Calculated properties

| Formula | Symmetry | System | Method | Remark | Result | experiment |
|---|---|---|---|---|---|---|
| Ba2SBr2 | R-3m, rhombohedral | - | BEEF-vdW | - | average volume per atom 40 Å3/atom | - |
| Pd8Ag3 | C2/m, monoclinic | - | EAM (force field) | - | min. optical phonon freq. at Γ (imag. as negative) 58.57 cm^-1 | - |
| CaRh3Ga2 | P6/mmm, hexagonal | - | r2SCAN | - | average volume per atom 17 Å3/atom | - |
| SrCa3Ni4 | P3m1 | - | r2SCAN | - | bulk modulus 32 GPa | - |
| ScHfTaO6 | P-31c | -1.5% biaxial strain in the (0001) plane | PET-OMat-S (machine-learned potential) | - | average volume per atom 12 Å3/atom | - |
| Dy2RePt3Si4 | P-4m2, tetragonal | - | HSE12 | - | average volume per atom 17 Å3/atom | - |
| KVCl6 | F-43m, cubic | +1% uniaxial strain parallel to [111] | HSE06 | doubtful | direction-averaged hole mass mh (harmonic mean) 1.881 m_e | - |
| L21-TiNi2Al | - | (001) plane strained biaxially by -1.6% | MEAM (force field) | - | average volume per atom 12 Å3/atom | - |
| HgS | R3m, rhombohedral | - | r2SCAN | - | average volume per atom 26 Å3/atom | HgS (F-43m): volume 25.05 Å³/atom (diffraction) |
| Al3N2P | Cmc21, orthorhombic | in the unit cell of Ga3N2P | evGW0@PBEsol | - | calculated lowest direct bandgap 3.952 eV | - |
| MgCrRh2 | P4/mmm, tetragonal | - | PBEsol | - | stiffness matrix element C12 118.6 GPa; stiffness matrix element C13 147.3 GPa; stiffness matrix element C33 165.8 GPa; stiffness matrix element C44 110.1 GPa; maximum local spin moment 1.989 μB; isotropic Poisson ratio (VRH) 0.325 | - |
| V2Au | C2/m, monoclinic | - | HISS | - | calculated bandgap 0.0 eV | - |
| CsLiZrF6 | P312, trigonal | (0001) plane strained biaxially by -1.5% | GW (G₀W₀@r2SCAN) | - | calculated lowest direct bandgap 10.73 eV | - |
| C6H6AlIO2 | P-1 | - | rVV10 | without LO-TO splitting | highest phonon wavenumber at q = 0 (without LO–TO splitting) 3247 cm^-1 | - |
| TiSnPt2S8 | C2/m, monoclinic | +0.8% uniaxial strain parallel to [001] | r2SCAN | - | calculated lowest direct bandgap 0.950 eV | - |
| ordered In0.6Al0.4P | R3m, rhombohedral | -3% biaxial strain in (11-20), no Poisson relaxation | optPBE-vdW | - | calculated bandgap 0.9 eV | In0.6Al0.4P (alloy, P63mc): band gap 2.23 eV (nanostructure, 300 K, photoluminescence) |
| LuAuSi | P-6m2, hexagonal | +1.5% uniaxial strain parallel to [0001] | PET-OMat-S (machine-learned potential) | - | average volume per atom 19 Å3/atom | unstrained LuAuSi (P-6m2): volume 18.79 Å³/atom (diffraction) |
| NiAgPd3Al | P-6m2 | - | HSE06 | doubtful: it includes the strain energy of another functional's geometry | ΔHf -0.3 eV atom⁻¹ | - |
| TaV3Pd4 | Amm2, orthorhombic | - | PET-OMAD-S (machine-learned potential) | doubtful | total energy with respect to the I4mm-ordered phase -17.09 meV atom⁻¹ | - |
| ZrTi2Mo | P4/mmm | - | PBEsol | - | power reflection coefficient at 589 nm 60.30 %; n at 589 nm 3.362; extinction coefficient κ (λ = 589 nm) 3.853; n at 193 nm 0.840; extinction coefficient κ (λ = 193 nm) 2.210 | - |
| NiSbO2 | C2221, orthorhombic | ferromagnetic (001) sheets with alternating magnetization | r2SCAN | - | average volume per atom 14 Å3/atom | - |
| NiAgCuAl5 | P3m1, trigonal | - | MACE-MPA-0 (machine-learned potential) | - | ΔHf -0.2 eV atom⁻¹ | - |
| BeZnSnGeP4 | C2, monoclinic | - | HSE06 | - | average volume per atom 20 Å3/atom | - |
| FeGa6Ge2 | P-62m | - | PBEsol | - | D(E) averaged from about 0.2 eV below to about 0.2 eV above EF 0.367 states/eV per atom | - |
| Co2NiAg | P21/m | - | HSE06 | doubtful: the cell isn't fully relaxed | ΔHf 0.1 eV atom⁻¹ | - |
| Mg2MnSe3 | Imm2, orthorhombic | P = 4 GPa | PET-OMat-S (machine-learned potential) | - | average volume per atom 25 Å3/atom | - |
| Pb3SnS4 | C2/m, monoclinic | C2/m-type order, 46% pairs of dissimilar atoms | PET-MAD-S 1.6 (machine-learned potential) | - | energy difference ΔE with respect to the C2/m arrangement having 42% dissimilar-atom pairs -0.107 meV atom⁻¹ | - |
| Sn3CoNi12 | P4/mmm, tetragonal | - | SevenNet-0 (machine-learned potential) | - | average volume per atom 12 Å3/atom | - |
| Ti2MnPt2CuGa2 | P-4m2, tetragonal | - | PBEsol | - | volumetric mass density 11.19 g/cm³; mean distance to the closest neighbouring atom 2.615 Å; length of lattice vector a 4.014 Å; c lattice constant 6.852 Å; average nearest-neighbor distance at the 8-coordinate Ga site 2.639 Å | - |
| Pd15AgSn4 | P4/mmm, tetragonal | - | LDA | doubtful: it includes the strain energy of another functional's geometry | ΔHf -0.4 eV atom⁻¹ | - |
| Fe2CoMn3 | P2/m | -1.5% biaxial strain in the (010) plane | r2SCAN | doubtful | magnetization M 0.0 μB/atom | - |
| KSc2Cl6 | P-31m, trigonal | in the unit cell of KSc2Br6 | LDA | - | D(E) averaged from about 0.2 eV below to about 0.2 eV above EF 1.320 states/eV per atom | - |